rhombohedral BaTiO3 [R3m], +1.5% biaxial strain in the (0001) plane | rigid-ion Morse (force field) (remark: doubtful) | cell volume per atom: 13.1 A^3/atom [observed: unstrained BaTiO3 (R3m): volume = 12.85 Å³/atom (diffraction)]
Li2CN2 [#139], (001) plane strained biaxially by +3% | PET-MAD-S 1.6 (machine-learned potential) | cell volume per atom: 12.1 A^3/atom [observed: unstrained Li2CN2 (I4/mmm): volume = 11.78 Å³/atom (diffraction)]
Hf2ZrC3 [#164] | LDA | cell volume per atom: 12.2 A^3/atom
alpha-BeSO4 | r2SCAN | cell volume per atom: 11.7 A^3/atom [observed: volume = 11.59 Å³/atom (diffraction)]
TiN | PBE | cell volume per atom: 9.6 A^3/atom [observed: volume = 9.51 Å³/atom (diffraction)]
rutile SnO2 [P42/mnm], -0.5% uniaxial strain along [001] | PBEsol | cell volume per atom: 12.2 A^3/atom [observed: unstrained SnO2 (P42/mnm): volume = 11.91 Å³/atom (diffraction)]
GaAlP2 [#156] | PBEsol+D3(BJ) | cell volume per atom: 20.1 A^3/atom
wurtzite ZnS [#186], (0001) plane strained biaxially by +0.75% | Stillinger-Weber (force field) | cell volume per atom: 19.9 A^3/atom [observed: unstrained ZnS (P63mc): volume = 19.81 Å³/atom (diffraction)]